Relaxed structures from a DFT study of Ti on Zn's site in ZnTe (F-43m)

They can include metastable forms and reference structures, such as a clean host or a free molecule. Learned potentials proposed many of the starting structures, and made any amorphous part.

A periodic cell (Te27TiZn26, charge -1, net moment 3 μB), relaxed in r2SCAN+rVV10 with forces of up to 0.14 eV/Å left:
54
Lattice="9.1221 0 -9.1221 0 9.1221 -9.1221 9.1221 9.1221 0" pbc="T T T"
Zn 15.207 15.202 -18.224
Te 13.685 13.684 -16.719
Te 16.716 16.7 -16.743
Te 10.796 10.767 -16.565
Zn 15.191 12.169 -15.196
Zn 12.165 15.2 -15.201
Zn 18.203 15.208 -15.222
Zn 15.216 18.192 -15.223
Te 10.63 7.579 -13.685
Te 7.59 10.627 -13.69
Te 13.682 10.638 -13.683
Te 10.648 13.684 -13.68
Te 16.716 13.68 -13.685
Te 13.682 16.714 -13.683
Zn 6.08 6.082 -12.163
Zn 12.155 6.086 -12.153
Zn 9.127 9.132 -12.17
Zn 6.082 12.157 -12.16
Zn 12.169 12.169 -12.175
Zn 18.215 12.16 -12.174
Zn 9.14 15.2 -12.16
Zn 12.143 18.192 -12.15
Te 4.552 10.628 -10.652
Te 16.651 10.662 -10.715
Te 10.624 16.698 -10.653
Te 10.632 4.548 -10.648
Te 7.602 7.6 -10.642
Te 13.682 7.591 -10.641
Te 10.644 10.642 -10.646
Te 7.596 13.677 -10.647
Te 13.68 13.68 -10.65
Zn 15.193 12.16 -9.151
Zn 12.143 15.208 -9.162
Ti 9.198 0.15 -9.05
Zn 9.124 6.082 -9.12
Zn 6.073 9.131 -9.117
Zn 12.172 9.131 -9.123
Zn 9.121 12.18 -9.122
Te 7.596 4.55 -7.611
Te 4.556 7.579 -7.613
Te 10.642 7.598 -7.602
Te 7.597 10.642 -7.6
Te 13.689 10.635 -7.597
Te 10.643 13.68 -7.6
Zn 6.09 6.087 -6.088
Zn 9.119 9.131 -6.072
Zn 12.162 12.162 -6.082
Zn 9.11 3.071 -6.047
Zn 3.075 9.082 -6.044
Te 4.56 4.558 -4.561
Te 7.602 7.591 -4.561
Te 10.645 10.634 -4.556
Zn 6.059 9.113 -3.063
Zn 3.072 3.07 -0.008

A periodic cell (Te64TiZn63, net moment 2 μB), relaxed in r2SCAN+rVV10 with forces of up to 0.11 eV/Å left:
128
Lattice="-12.1628 0 12.1628 0 12.1628 12.1628 -12.1628 12.1628 0" pbc="T T T"
Zn -3.054 3.058 0.004
Zn -6.075 6.077 0.006
Zn -9.092 9.095 0.001
Zn -6.082 3.042 3.041
Zn -9.123 6.084 3.04
Zn -3.042 6.085 3.042
Zn -6.083 9.125 3.041
Zn -3.064 0.002 3.063
Zn -0.004 3.058 3.054
Zn -12.162 9.096 3.07
Zn -9.105 12.164 3.058
Te -4.561 4.559 4.561
Te -7.603 7.6 4.56
Te -10.643 10.64 4.56
Te -13.685 13.681 4.559
Zn -6.082 0.008 6.082
Zn -9.123 3.041 6.082
Zn -3.04 3.042 6.081
Zn -12.157 6.077 6.088
Zn -6.082 6.084 6.081
Zn -0.006 6.077 6.075
Zn -15.204 9.122 6.081
Zn -9.122 9.125 6.08
Zn -3.041 9.125 6.083
Zn -12.164 12.166 6.08
Zn -6.082 12.162 6.081
Te -7.602 4.559 7.602
Te -10.641 7.601 7.601
Te -4.56 7.6 7.603
Te -13.684 10.64 7.599
Te -7.601 10.64 7.601
Te -16.724 13.682 7.602
Te -10.641 13.682 7.599
Te -13.684 16.722 7.602
Zn -9.1 0.002 9.1
Zn -6.082 3.042 9.122
Zn -12.159 3.058 9.109
Zn -9.121 6.084 9.121
Zn -3.04 6.084 9.123
Zn -18.245 9.122 9.122
Zn -12.165 9.123 9.121
Zn -6.081 9.125 9.121
Zn -0.001 9.095 9.093
Zn -15.205 12.162 9.121
Zn -9.121 12.165 9.121
Zn -3.061 12.163 9.102
Zn -12.162 15.205 9.121
Zn -9.122 18.244 9.12
Te -10.64 4.563 10.641
Te -13.684 7.597 10.641
Te -7.601 7.601 10.641
Te -16.727 10.64 10.642
Te -10.642 10.64 10.642
Te -4.561 10.64 10.643
Te -19.766 13.682 10.642
Te -13.684 13.682 10.642
Te -7.599 13.682 10.642
Te -16.724 16.723 10.642
Te -10.642 16.724 10.642
Te -13.683 19.766 10.643
Zn -9.11 3.057 12.159
Zn -12.163 6.083 12.163
Zn -6.088 6.077 12.156
Zn -15.204 9.123 12.161
Zn -9.122 9.123 12.164
Zn -3.071 9.095 12.16
Zn -18.246 12.165 12.162
Zn -12.163 12.165 12.163
Zn -6.081 12.165 12.164
Zn -15.205 15.205 12.164
Zn -9.121 15.205 12.161
Zn -12.163 18.247 12.163
Ti -12.162 24.302 12.164
Te -13.686 4.563 13.685
Te -16.725 7.601 13.684
Te -10.641 7.597 13.685
Te -19.765 10.64 13.683
Te -13.684 10.64 13.684
Te -7.599 10.64 13.684
Te -22.759 13.724 13.731
Te -16.727 13.682 13.684
Te -10.642 13.682 13.684
Te -4.559 13.682 13.685
Te -19.76 16.726 13.68
Te -13.684 16.724 13.683
Te -7.602 16.722 13.684
Te -16.744 19.741 13.681
Te -10.643 19.767 13.683
Te -13.743 22.737 13.74
Zn -9.122 6.08 15.204
Zn -12.161 9.123 15.204
Zn -6.082 9.121 15.203
Zn -15.205 12.166 15.204
Zn -9.121 12.162 15.204
Zn -18.247 15.206 15.204
Zn -12.165 15.206 15.204
Zn -15.205 18.244 15.203
Te -13.684 7.601 16.725
Te -16.724 10.64 16.725
Te -10.642 10.64 16.727
Te -19.756 13.681 16.732
Te -13.684 13.682 16.726
Te -7.602 13.682 16.724
Te -22.808 16.726 16.728
Te -16.724 16.721 16.723
Te -10.642 16.722 16.724
Te -13.683 19.741 16.742
Te -19.766 19.763 16.722
Te -16.738 22.804 16.737
Zn -9.122 9.121 18.243
Zn -12.162 12.166 18.245
Zn -21.285 15.206 18.242
Zn -15.204 15.206 18.245
Zn -18.244 18.247 18.244
Te -22.806 19.741 19.745
Te -13.682 10.64 19.766
Te -16.734 13.681 19.755
Te -10.641 13.681 19.767
Te -19.765 16.721 19.764
Te -13.681 16.726 19.76
Te -16.723 19.763 19.766
Te -19.752 22.803 19.75
Zn -18.243 15.206 21.284
Zn -15.204 18.243 21.284
Te -22.748 22.738 22.747
Te -13.732 13.723 22.756
Te -16.728 16.726 22.808
Te -19.745 19.74 22.805

A periodic cell (Te64TiZn63, charge -1, net moment 3 μB), relaxed in r2SCAN+rVV10:
128
Lattice="-12.1628 0 12.1628 0 12.1628 12.1628 -12.1628 12.1628 0" pbc="T T T"
Zn -6.076 3.044 3.038
Zn -9.126 6.093 3.037
Te -10.643 10.649 4.539
Te -13.681 13.683 4.538
Te -4.558 4.564 4.563
Te -7.602 7.608 4.561
Zn -0.009 6.043 6.039
Zn -9.125 3.043 6.088
Zn -12.174 6.087 6.087
Zn -6.084 6.088 6.079
Zn -9.139 9.14 6.067
Zn -3.031 9.134 6.106
Zn -12.17 12.164 6.051
Zn -6.104 12.158 6.058
Zn -15.193 15.19 6.066
Te -7.599 4.565 7.604
Te -10.643 7.602 7.602
Te -4.56 7.605 7.603
Te -13.683 10.644 7.6
Te -7.601 10.639 7.606
Te -16.726 13.68 7.6
Te -10.646 13.679 7.596
Te -13.688 16.722 7.603
Zn -9.133 6.075 9.135
Zn -3.035 6.107 9.127
Zn -12.169 9.123 9.12
Zn -6.055 9.136 9.132
Zn -15.207 12.16 9.118
Zn -9.123 12.172 9.119
Zn -18.259 15.191 9.132
Zn -12.157 15.207 9.118
Zn -9.102 18.234 9.13
Te -10.637 4.545 10.648
Te -13.681 7.599 10.643
Te -7.599 7.608 10.639
Te -16.726 10.644 10.643
Te -10.643 10.644 10.643
Te -19.787 13.681 10.642
Te -13.683 13.684 10.642
Te -7.598 13.68 10.649
Te -16.722 16.722 10.636
Te -10.646 16.727 10.648
Te -4.526 10.653 10.657
Ti -1.483 10.68 10.685
Te -13.679 19.801 10.651
Zn -18.238 6.086 12.15
Zn -6.117 6.049 12.153
Zn -12.166 6.057 12.159
Zn -15.206 9.123 12.156
Zn -9.123 9.124 12.168
Zn -18.273 12.164 12.155
Zn -12.163 12.168 12.162
Zn -6.053 12.181 12.182
Zn -21.375 15.115 12.238
Zn -15.207 15.207 12.168
Zn -9.119 15.211 12.163
Zn -12.151 18.28 12.174
Zn -15.237 21.274 12.368
Te -22.949 13.533 13.532
Te -13.611 22.886 13.631
Te -13.677 4.545 13.687
Te -16.724 7.602 13.68
Te -10.646 7.597 13.679
Te -19.785 10.647 13.679
Te -13.682 10.644 13.682
Te -7.599 10.648 13.682
Te -16.728 13.679 13.678
Te -10.641 13.684 13.684
Te -4.549 13.697 13.692
Te -19.79 16.694 13.669
Te -13.677 16.727 13.679
Te -7.597 16.729 13.683
Te -16.773 19.711 13.714
Te -10.635 19.777 13.691
Zn -21.369 12.246 15.115
Zn -24.249 15.11 15.106
Zn -15.191 6.074 15.19
Zn -18.259 9.14 15.185
Zn -12.157 9.123 15.202
Zn -6.092 9.131 15.22
Zn -15.206 12.172 15.203
Zn -9.119 12.165 15.208
Zn -18.265 15.199 15.197
Zn -12.162 15.21 15.207
Zn -21.292 18.221 15.194
Zn -15.194 18.236 15.222
Zn -12.2 21.32 15.163
Zn -15.178 24.295 15.162
Te -13.686 7.606 16.724
Te -16.718 10.637 16.724
Te -10.644 10.648 16.727
Te -19.784 13.666 16.702
Te -13.675 13.679 16.728
Te -7.598 13.684 16.728
Te -22.818 16.69 16.691
Te -16.732 16.715 16.72
Te -10.642 16.729 16.728
Te -19.77 19.75 16.717
Te -13.682 19.771 16.721
Te -16.717 22.805 16.719
Zn -9.106 9.129 18.233
Zn -21.29 15.198 18.22
Zn -15.193 15.221 18.239
Zn -18.244 18.244 18.243
Zn -15.206 21.286 18.242
Zn -18.244 24.316 18.245
Zn -12.145 12.178 18.276
Te -16.756 13.705 19.731
Te -22.774 19.705 19.71
Te -13.67 10.652 19.802
Te -10.634 13.695 19.777
Te -19.767 16.714 19.754
Te -13.679 16.717 19.775
Te -16.724 19.762 19.765
Te -19.77 22.805 19.77
Zn -24.133 21.255 21.248
Zn -15.2 12.378 21.295
Zn -18.249 15.22 21.293
Zn -12.197 15.167 21.325
Zn -15.204 18.243 21.283
Zn -18.246 21.286 21.282
Zn -21.329 24.292 21.311
Te -16.713 16.717 22.808
Te -19.767 19.77 22.805
Te -13.569 13.625 22.919
Te -22.862 22.872 22.865
Zn -15.164 15.167 24.291
Zn -21.327 21.319 24.286

A periodic cell (Te64TiZn63, charge +1, net moment 1 μB), relaxed in r2SCAN+rVV10:
128
Lattice="-12.1628 0 12.1628 0 12.1628 12.1628 -12.1628 12.1628 0" pbc="T T T"
Zn -3.076 3.078 0.03
Zn -6.073 6.075 0.018
Zn -9.065 9.074 0.033
Zn -9.116 6.079 3.05
Zn -3.088 0.039 3.084
Zn -6.091 3.053 3.051
Zn -0.031 3.075 3.072
Zn -3.046 6.087 3.051
Zn -12.133 9.086 3.078
Zn -6.07 9.113 3.053
Zn -9.084 12.136 3.075
Te -4.561 4.561 4.563
Te -7.6 7.599 4.564
Te -10.644 10.643 4.568
Te -13.679 13.681 4.569
Zn -6.081 0.015 6.081
Zn -9.117 3.051 6.078
Zn -3.045 3.051 6.085
Zn -12.15 6.08 6.084
Zn -6.08 6.084 6.082
Zn -0.012 6.08 6.079
Zn -15.2 9.127 6.09
Zn -9.117 9.115 6.084
Zn -3.046 9.115 6.078
Zn -6.082 12.149 6.081
Zn -12.162 12.164 6.1
Zn -9.123 15.199 6.088
Te -7.599 4.561 7.601
Te -10.642 7.602 7.604
Te -4.561 7.6 7.601
Te -13.682 10.642 7.606
Te -7.607 10.638 7.602
Te -16.72 13.685 7.601
Te -10.641 13.683 7.606
Te -13.683 16.721 7.604
Zn -9.074 0.039 9.079
Zn -12.133 3.074 9.092
Zn -6.071 3.054 9.112
Zn -15.201 6.089 9.128
Zn -9.117 6.086 9.113
Zn -3.046 6.079 9.113
Zn -18.232 9.124 9.125
Zn -12.161 9.126 9.125
Zn -6.092 9.113 9.11
Zn -0.031 9.085 9.084
Zn -3.08 12.135 9.086
Zn -15.202 12.167 9.124
Zn -9.124 12.162 9.124
Zn -12.165 15.203 9.124
Zn -6.09 15.202 9.124
Zn -9.123 18.235 9.126
Te -10.644 4.568 10.643
Te -13.682 7.604 10.643
Te -7.607 7.6 10.64
Te -16.719 10.641 10.643
Te -10.642 10.642 10.643
Te -4.579 10.639 10.639
Te -19.748 13.685 10.643
Te -13.683 13.682 10.643
Te -7.606 13.684 10.642
Te -16.719 16.721 10.64
Te -10.642 16.72 10.643
Te -13.682 19.755 10.644
Zn -9.087 3.077 12.133
Zn -6.09 6.075 12.145
Zn -3.098 9.074 12.13
Zn -12.163 6.1 12.163
Zn -15.201 9.125 12.165
Zn -9.124 9.125 12.161
Zn -18.224 12.165 12.164
Zn -12.163 12.165 12.163
Zn -6.101 12.164 12.162
Zn -15.201 15.203 12.16
Zn -9.124 15.203 12.165
Zn -12.163 18.227 12.163
Ti -12.159 24.287 12.165
Te -13.681 4.568 13.683
Te -16.717 7.601 13.687
Te -10.642 7.603 13.684
Te -19.745 10.639 13.687
Te -13.682 10.642 13.683
Te -7.606 10.641 13.684
Te -22.766 13.699 13.697
Te -16.719 13.684 13.685
Te -10.642 13.682 13.684
Te -4.576 13.685 13.683
Te -19.759 16.726 13.687
Te -13.683 16.719 13.684
Te -7.605 16.721 13.687
Te -16.742 19.745 13.689
Te -10.642 19.755 13.683
Te -13.751 22.766 13.713
Zn -9.124 6.089 15.198
Zn -12.165 9.126 15.201
Zn -6.093 9.124 15.201
Zn -15.201 12.162 15.201
Zn -9.124 12.167 15.202
Zn -18.236 15.202 15.201
Zn -12.16 15.203 15.201
Zn -15.203 18.235 15.2
Te -13.682 7.603 16.723
Te -16.718 10.639 16.724
Te -10.642 10.641 16.721
Te -19.755 13.685 16.731
Te -13.683 13.683 16.721
Te -7.604 13.685 16.725
Te -22.799 16.723 16.726
Te -16.724 16.721 16.726
Te -10.641 16.721 16.723
Te -19.767 19.761 16.725
Te -13.688 19.757 16.729
Te -16.732 22.799 16.731
Zn -9.125 9.127 18.235
Zn -12.163 12.164 18.226
Zn -15.203 15.199 18.237
Zn -18.244 18.247 18.244
Te -13.681 10.643 19.758
Te -16.732 13.685 19.758
Te -10.646 13.681 19.758
Te -19.764 16.722 19.762
Te -13.688 16.723 19.764
Te -22.799 19.756 19.759
Te -16.72 19.761 19.765
Te -19.754 22.799 19.758
Te -13.721 13.694 22.795
Te -16.729 16.726 22.802
Te -19.745 19.745 22.801
Te -22.738 22.764 22.773

A periodic cell (Te27TiZn26, charge +2), relaxed in HSE06:
54
Lattice="9.1221 0 -9.1221 0 9.1221 -9.1221 9.1221 9.1221 0" pbc="T T T"
Te 10.594 10.609 -16.777
Te 13.677 13.673 -16.706
Te 16.695 16.713 -16.694
Te 10.641 7.609 -13.666
Te 7.612 10.637 -13.659
Te 13.682 10.664 -13.683
Te 10.661 13.673 -13.689
Te 16.706 13.675 -13.677
Te 13.683 16.707 -13.683
Zn 6.098 6.102 -12.145
Zn 9.126 9.125 -12.135
Zn 12.148 12.153 -12.145
Te 13.687 13.675 -10.658
Te 10.678 16.714 -10.665
Te 10.637 4.582 -10.637
Te 7.604 7.603 -10.639
Te 13.668 7.607 -10.64
Te 4.587 10.638 -10.632
Te 10.64 10.64 -10.639
Te 16.758 10.627 -10.601
Te 7.612 13.669 -10.634
Zn 9.122 6.113 -9.121
Zn 6.108 9.125 -9.116
Zn 12.138 9.123 -9.125
Zn 9.123 12.144 -9.12
Ti 9.112 18.163 -9.132
Zn 6.031 3.099 -9.043
Zn 3.103 6.033 -9.049
Te 7.607 4.582 -7.605
Te 4.579 7.61 -7.6
Te 10.64 7.602 -7.604
Te 7.605 10.639 -7.603
Te 13.657 10.636 -7.61
Te 10.633 13.668 -7.609
Zn 3.043 3.059 -6.076
Zn 6.072 6.083 -6.066
Zn 12.148 6.102 -6.096
Zn 9.119 9.122 -6.105
Zn 6.099 12.154 -6.096
Zn 6.02 0.093 -6.018
Zn 9.049 3.097 -6.032
Zn 0.068 6.034 -6.018
Zn 3.084 9.078 -6.037
Te 4.56 4.555 -4.561
Te 7.605 7.607 -4.574
Te 10.632 10.636 -4.584
Zn 3.106 0.095 -3.102
Zn 0.075 3.098 -3.088
Zn 9.064 6.034 -3.097
Zn 3.054 6.083 -3.051
Zn 6.038 9.077 -3.083
Zn 6.081 3.061 -3.042
Zn 3.089 3.097 -0.074
Zn 6.024 6.033 -0.064

A periodic cell (Te27TiZn26, charge +1, net moment 1 μB), relaxed in HSE06 with forces of up to 0.16 eV/Å left:
54
Lattice="9.1221 0 -9.1221 0 9.1221 -9.1221 9.1221 9.1221 0" pbc="T T T"
Te 10.647 10.636 -16.737
Te 13.667 13.666 -16.717
Te 16.654 16.686 -16.689
Te 10.64 7.61 -13.678
Te 7.61 10.642 -13.671
Te 13.681 10.651 -13.684
Te 10.652 13.671 -13.689
Te 16.714 13.671 -13.676
Te 13.683 16.722 -13.684
Zn 6.092 6.098 -12.15
Zn 12.157 12.158 -12.152
Zn 9.124 9.128 -12.148
Te 10.716 16.69 -10.672
Te 10.637 4.571 -10.637
Te 7.604 7.604 -10.638
Te 13.665 7.603 -10.648
Te 10.641 10.638 -10.639
Te 16.71 10.647 -10.638
Te 4.583 10.651 -10.642
Te 7.611 13.683 -10.634
Te 13.697 13.667 -10.647
Zn 6.066 3.067 -9.081
Zn 3.096 6.048 -9.079
Zn 9.123 6.101 -9.12
Zn 6.093 9.129 -9.121
Zn 12.153 9.129 -9.12
Zn 9.123 12.156 -9.12
Ti 9.113 18.164 -9.13
Te 7.608 4.571 -7.604
Te 4.581 7.603 -7.592
Te 10.64 7.605 -7.605
Te 7.604 10.639 -7.603
Te 13.661 10.649 -7.601
Te 10.633 13.682 -7.608
Zn 3.034 3.061 -6.074
Zn 9.09 3.068 -6.063
Zn 6.087 6.083 -6.07
Zn 12.153 6.097 -6.091
Zn 3.063 9.109 -6.061
Zn 9.122 9.127 -6.093
Zn 6.088 12.158 -6.089
Zn 6.042 0.061 -6.043
Zn 0.032 6.06 -6.044
Te 4.561 4.561 -4.561
Te 7.605 7.609 -4.563
Te 10.634 10.64 -4.572
Zn 3.085 0.061 -3.076
Zn 0.038 3.071 -3.057
Zn 9.097 6.061 -3.071
Zn 6.056 9.108 -3.061
Zn 6.09 3.062 -3.045
Zn 3.039 6.083 -3.047
Zn 3.055 3.064 -0.035
Zn 6.029 6.047 -0.035

A periodic cell (Te27TiZn26, net moment 2 μB), relaxed in HSE06 with forces of up to 0.13 eV/Å left:
54
Lattice="9.1221 0 -9.1221 0 9.1221 -9.1221 9.1221 9.1221 0" pbc="T T T"
Te 10.684 10.685 -16.681
Te 13.672 13.67 -16.722
Te 16.664 16.659 -16.664
Zn 9.126 6.068 -15.178
Zn 12.175 9.133 -15.19
Te 10.643 7.602 -13.685
Te 7.6 10.642 -13.684
Te 13.681 10.651 -13.685
Te 10.645 13.671 -13.694
Te 16.723 13.673 -13.673
Te 13.683 16.728 -13.682
Zn 9.129 3.058 -12.167
Zn 6.085 6.091 -12.158
Zn 12.165 6.093 -12.163
Zn 9.122 9.129 -12.163
Zn 15.19 9.133 -12.175
Zn 12.161 12.168 -12.158
Te 16.679 10.688 -10.686
Te 10.702 16.659 -10.701
Te 10.646 4.566 -10.645
Te 7.603 7.602 -10.64
Te 13.686 7.602 -10.642
Te 4.56 10.643 -10.643
Te 10.64 10.638 -10.639
Te 7.602 13.687 -10.641
Te 13.692 13.672 -10.642
Zn 6.077 3.057 -9.114
Zn 12.168 3.055 -9.126
Zn 3.065 6.068 -9.117
Zn 9.123 6.086 -9.12
Zn 15.18 6.066 -9.122
Zn 6.08 9.129 -9.121
Zn 12.166 9.129 -9.119
Zn 9.123 12.171 -9.12
Ti 9.118 18.204 -9.125
Te 7.597 4.566 -7.597
Te 4.559 7.601 -7.6
Te 10.64 7.602 -7.603
Te 7.603 10.638 -7.604
Te 13.684 10.643 -7.599
Te 10.642 13.687 -7.602
Zn 6.069 0.011 -6.066
Zn 3.039 3.047 -6.08
Zn 9.117 3.056 -6.075
Zn 6.082 6.093 -6.077
Zn 12.162 6.091 -6.083
Zn 9.124 9.129 -6.078
Zn 6.085 12.168 -6.082
Te 4.561 4.559 -4.561
Te 7.602 7.603 -4.556
Te 10.643 10.641 -4.557
Zn 3.056 0.011 -3.052
Zn 9.122 6.066 -3.063
Zn 6.084 3.048 -3.037

A periodic cell (Te27TiZn26, charge -1, net moment 3 μB), relaxed in HSE06:
54
Lattice="9.1221 0 -9.1221 0 9.1221 -9.1221 9.1221 9.1221 0" pbc="T T T"
Zn 12.077 12.073 -18.172
Zn 15.177 15.2 -18.017
Te 10.481 10.473 -16.901
Te 16.803 16.812 -16.75
Te 13.641 13.618 -16.692
Zn 12.084 9.217 -15.293
Zn 9.203 12.067 -15.305
Zn 9.106 6.133 -15.214
Zn 6.121 9.112 -15.214
Zn 15.241 12.186 -15.17
Zn 12.191 15.221 -15.179
Te 10.671 7.623 -13.676
Te 7.618 10.667 -13.675
Te 13.66 10.653 -13.715
Te 10.676 13.614 -13.737
Te 16.759 13.691 -13.655
Te 13.702 16.737 -13.667
Zn 9.139 9.145 -12.165
Zn 9.344 15.186 -12.196
Zn 9.116 3.027 -12.1
Zn 6.1 6.095 -12.15
Zn 12.199 6.127 -12.133
Zn 3.031 9.11 -12.123
Zn 15.239 9.375 -12.129
Zn 6.109 12.204 -12.141
Zn 12.201 12.185 -12.137
Te 10.68 4.576 -10.622
Te 7.623 7.615 -10.627
Te 13.752 7.635 -10.604
Te 4.576 10.665 -10.632
Te 10.662 10.654 -10.623
Te 7.631 13.744 -10.616
Te 13.714 13.689 -10.617
Te 10.615 16.802 -10.574
Te 16.885 10.599 -10.485
Zn 6.145 3.026 -9.136
Zn 3.033 6.13 -9.147
Zn 9.142 6.086 -9.106
Zn 6.087 9.144 -9.11
Zn 12.203 9.155 -9.086
Zn 9.152 12.207 -9.098
Te 7.625 4.572 -7.571
Te 4.574 7.619 -7.582
Te 10.664 7.614 -7.583
Te 7.629 10.652 -7.586
Te 13.711 10.672 -7.574
Te 10.667 13.714 -7.581
Zn 3.061 3.075 -6.063
Zn 6.114 6.122 -6.052
Zn 9.16 9.151 -6.04
Te 4.585 4.592 -4.54
Te 7.641 7.63 -4.496
Te 10.674 10.671 -4.535
Ti 7.674 7.665 -1.447

A periodic cell (Te27TiZn26, charge -2, net moment 2 μB), relaxed in HSE06:
54
Lattice="9.1221 0 -9.1221 0 9.1221 -9.1221 9.1221 9.1221 0" pbc="T T T"
Zn 12.073 12.071 -18.171
Zn 15.124 15.242 -18.048
Te 10.527 10.454 -16.855
Te 16.801 16.822 -16.799
Te 13.657 13.604 -16.694
Zn 9.2 12.063 -15.309
Zn 9.089 6.16 -15.235
Zn 12.141 9.234 -15.234
Zn 15.245 12.173 -15.162
Zn 12.196 15.194 -15.181
Zn 15.238 18.223 -15.25
Te 10.667 7.622 -13.671
Te 7.602 10.663 -13.683
Te 10.69 13.589 -13.729
Te 16.76 13.707 -13.664
Te 13.691 16.747 -13.676
Te 13.727 10.649 -13.649
Zn 6.089 6.102 -12.157
Zn 9.137 9.153 -12.166
Zn 9.344 15.212 -12.244
Zn 12.174 6.119 -12.102
Zn 15.302 9.322 -12.058
Zn 18.194 12.12 -12.102
Zn 6.119 12.227 -12.133
Zn 12.214 12.167 -12.13
Zn 12.121 18.224 -12.123
Te 10.658 4.545 -10.634
Te 7.623 7.612 -10.626
Te 13.657 7.62 -10.552
Te 4.572 10.664 -10.645
Te 10.652 10.658 -10.61
Te 13.703 13.706 -10.61
Te 7.631 13.792 -10.629
Te 10.566 16.812 -10.573
Te 17.013 10.62 -10.362
Zn 3.013 6.16 -9.156
Zn 15.266 12.114 -9.184
Zn 9.139 6.061 -9.105
Zn 12.174 9.133 -9.06
Zn 6.086 9.153 -9.108
Zn 9.136 12.239 -9.116
Te 7.61 4.542 -7.591
Te 4.583 7.62 -7.578
Te 10.662 7.582 -7.58
Te 7.643 10.658 -7.593
Te 13.692 10.683 -7.582
Te 10.665 13.727 -7.582
Zn 3.072 3.094 -6.052
Zn 6.151 6.12 -6.064
Zn 9.185 9.13 -6.061
Te 7.714 7.602 -4.57
Te 10.669 10.683 -4.55
Te 4.59 4.622 -4.533
Ti 7.612 7.704 -1.509

A periodic cell (Te27TiZn26, charge -4), relaxed in HSE06 with forces of up to 0.16 eV/Å left:
54
Lattice="9.1221 0 -9.1221 0 9.1221 -9.1221 9.1221 9.1221 0" pbc="T T T"
Zn 15.317 15.266 -18.169
Ti 9.347 9.472 -18.058
Te 16.957 16.87 -16.958
Te 13.724 13.747 -16.717
Te 10.891 10.853 -16.485
Zn 15.324 18.063 -15.343
Zn 15.178 12.188 -15.185
Zn 12.21 15.232 -15.164
Te 10.593 7.537 -13.714
Te 7.59 10.62 -13.735
Te 13.68 10.635 -13.69
Te 10.651 13.736 -13.671
Te 16.717 13.707 -13.675
Te 13.698 16.837 -13.688
Zn 12.154 6.105 -12.167
Zn 9.132 9.135 -12.21
Zn 15.228 9.169 -12.157
Zn 6.076 12.099 -12.176
Zn 18.154 12.112 -12.172
Zn 12.18 12.194 -12.203
Zn 15.154 15.223 -12.208
Zn 9.168 15.247 -12.103
Zn 12.03 18.065 -12.081
Te 10.635 4.551 -10.673
Te 7.599 7.611 -10.659
Te 4.513 10.614 -10.671
Te 10.658 10.637 -10.661
Te 7.584 13.66 -10.667
Te 13.681 13.712 -10.651
Te 13.718 7.589 -10.642
Te 16.804 10.539 -10.61
Te 10.398 16.858 -10.479
Zn 15.213 12.093 -9.273
Zn 12.008 15.223 -9.28
Zn 9.128 6.079 -9.132
Zn 6.046 9.134 -9.128
Zn 12.218 9.14 -9.125
Zn 9.13 12.188 -9.132
Te 7.571 4.545 -7.65
Te 4.524 7.544 -7.675
Te 10.658 7.609 -7.605
Te 7.592 10.64 -7.601
Te 13.746 10.632 -7.599
Te 10.665 13.664 -7.597
Zn 8.987 15.207 -6.221
Zn 9.098 3.1 -6.059
Zn 6.069 6.093 -6.137
Zn 3.052 9.011 -6.073
Zn 9.128 9.136 -6.051
Zn 12.176 12.117 -6.102
Te 4.565 4.549 -4.573
Te 7.593 7.587 -4.569
Te 10.664 10.634 -4.535
Zn 3.103 3.102 -0.011

A periodic cell (Te27TiZn26, charge -4, net moment 2 μB), relaxed in HSE06:
54
Lattice="9.1221 0 -9.1221 0 9.1221 -9.1221 9.1221 9.1221 0" pbc="T T T"
Te 16.917 16.764 -16.906
Te 13.732 13.774 -16.72
Te 10.914 10.854 -16.458
Zn 15.315 18.067 -15.335
Zn 15.18 12.171 -15.225
Zn 12.197 15.254 -15.183
Te 10.632 7.578 -13.683
Te 7.588 10.63 -13.742
Te 13.725 10.665 -13.655
Te 16.715 13.726 -13.719
Te 10.659 13.775 -13.654
Te 13.696 16.829 -13.688
Zn 9.104 9.136 -12.208
Zn 12.149 12.17 -12.204
Zn 15.176 15.242 -12.203
Zn 9.124 15.236 -12.108
Zn 12.04 18.069 -12.081
Te 7.602 7.622 -10.653
Te 4.508 10.627 -10.677
Te 10.646 10.643 -10.663
Te 16.672 10.664 -10.721
Te 7.58 13.643 -10.678
Te 13.66 13.723 -10.669
Te 10.633 4.537 -10.642
Te 13.703 7.581 -10.644
Te 10.465 16.762 -10.488
Zn 6.04 9.134 -9.158
Zn 15.176 12.159 -9.19
Zn 12.087 15.212 -9.179
Zn 9.116 6.082 -9.146
Zn 12.184 9.127 -9.142
Zn 3.114 12.223 -9.128
Zn 9.113 12.156 -9.142
Zn 6.167 15.24 -9.117
Ti 9.283 0.393 -8.987
Te 7.611 4.537 -7.638
Te 4.557 7.576 -7.639
Te 10.651 7.615 -7.61
Te 7.586 10.641 -7.615
Te 13.733 10.618 -7.609
Te 10.663 13.643 -7.596
Zn 9.098 15.214 -6.155
Zn 6.075 6.054 -6.134
Zn 9.112 9.125 -6.085
Zn 12.187 12.102 -6.078
Zn 9.121 3.107 -6.026
Zn 3.118 9.049 -6.016
Te 4.567 4.552 -4.572
Te 7.605 7.576 -4.576
Te 10.647 10.619 -4.537
Zn 6.052 2.98 -3.082
Zn 6.081 9.087 -3.065
Zn 9.084 12.166 -3.086
Zn 3.026 6.057 -3.046
